Calculated properties

| formula | symmetry | case | experimental value | theory | calculated direct band gap [eV] |
|---|---|---|---|---|---|
| KHAs2O6 | No. 14 | biaxial ε∥ = +2.4%, (100) plane | - | HSE06@PBE | 4.466 |
| B1 MgTe | - | - | MgTe (F-43m): band gap = 3.5 eV (quoted in the Experimental column of Table 1) | GW (G0W0@LDA) | 3.171 |